Simulation summary

HgTa2O6 [Imm2] by hybrid DFT (HSE06) => theoretical bandgap 3.28 eV
TaPtAl [F-43m] by EAM (force field) (remark: without LO-TO splitting) => highest optical phonon frequency at Γ 197 cm^-1
OsSi4P4 [P1, #1], uniaxially strained by +3% along [010] by DFT (r2SCAN) (remark: without LO-TO splitting) => highest optical phonon frequency at Γ 515 cm^-1
ZrGe3Si2N8 [R-3m] by DFT (PBEsol) (remark: doubtful) => hole conductivity effective mass (directional harmonic mean) 0.954 m_e
LiO2Cl [Cmcm, #63], at 1 GPa by DFT-LDA (remark: without LO-TO splitting) => highest optical phonon frequency at Γ 825 cm^-1
BeHg2Zn2Se5 [I-4m2] by MACE-MPA-0 (machine-learned potential) => G_Hill 21.98 GPa, E_VRH 58.23 GPa, single-crystal elastic constant C11 90.34 GPa, single-crystal elastic constant C12 24.46 GPa, single-crystal elastic constant C13 46.99 GPa, single-crystal elastic constant C33 82.88 GPa
K4CdAsP [R3m, #160] by DFT-LDA => hole conductivity effective mass (directional harmonic mean) 2.013 m_e, G_Hill 9.01 GPa, E_VRH 23.44 GPa, maximum zone-centre vibrational frequency of the computational cell 348.0 cm^-1, K4CdAs2–K4CdP2 mixing energy (R-3m endmembers as reference) 0.903 meV/atom, Poisson's ratio νH in the Hill approximation 0.301
SnSi3Ge6 [Cm] by hybrid DFT (HSE06) => me* 0.13 m_e
Fe4Ir [I4/m, #87], uniaxially strained by +3% along [110] by vdW-DF-C09 => net magnetic moment μ 2.20 μB/atom
FeRu2Al [R-3m, #166] by DFT-LDA => theoretical bandgap 0.00 eV
BeCd3S4 [P-43m, #215], +1% (001) biaxial strain, out-of-plane dimension fixed by DFT (r2SCAN) => min. optical phonon freq. at Γ (imag. as negative) 58.12 cm^-1, direction-averaged optical dielectric constant 5.426, polarization-averaged long-wavelength refractive index 2.329, optical birefringence (extraordinary minus ordinary) -0.007
Si5C [P3m1, #156], -1.6% (0001) biaxial strain by DFT (PBEsol) => average volume per atom 16.2 Å³/atom
AlO [Imm2, #44] by DFT (PBEsol) => static dielectric constant ε0 7.2
HfTaSi [P4/nmm] by PET-OMat-S (machine-learned potential) => bulk modulus B 159 GPa
NbCuZn [P-6m2], on the lattice of NbIrZn by DFT (PBEsol) => electrical resistivity at 300 K 43.5 μΩ cm
MgCd4ZnSe6 [P3m1, #156] by PET-MAD-S 1.6 (machine-learned potential) => G_Hill 17.69 GPa, E_VRH 47.44 GPa, single-crystal elastic constant C11 73.28 GPa, single-crystal elastic constant C12 38.48 GPa, single-crystal elastic constant C13 34.44 GPa, single-crystal elastic constant C33 86.01 GPa
Ti3SiC [Pm-3m, #221] by DFT (PBEsol) => theoretical bandgap 0.00 eV
HfMnGe [P-62m, #189] by DFT (r2SCAN) (remark: doubtful: two programs disagree under PBEsol) => net magnetic moment μ 0.94 μB/atom
ScCu4Zn [F-43m] by PET-OMat-S (machine-learned potential) => average volume per atom 13.8 Å³/atom
Ta3In3Al2 [P-62m, #189] by r2SCAN+SOC => near-Fermi-level density of states (DOS, window half-width ≈ 0.2 eV) 0.452 states/eV per atom
MgCd3Se2Te2 [Cmm2] by DFT (r2SCAN) => theoretical lowest direct bandgap 1.347 eV
AlB2-type ZrB2 [P6/mmm], +2.25% shear strain between [11-20] and [1-100] by DFT (r2SCAN) => average nearest-neighbor distance 2.050 Å, minimum distance from B to its nearest neighbors 1.806 Å, maximum first-shell bond length around boron 1.851 Å
MgVO2 [C2/m, #12], uniaxially strained by -1% along [100] by WC => net magnetic moment μ 0.00 μB/atom
delafossite CuInO2 [R-3m, #166], sheared by +1.2% between the [11-20] and [1-100] axes by PET-MAD-S 1.6 (machine-learned potential) (remark: without LO-TO splitting) => highest optical phonon frequency at Γ 660 cm^-1; vs measured: unstrained CuInO2 (3-layer polytype, R-3m): highest zone-centre phonon = 678 cm⁻¹ (powder, Raman)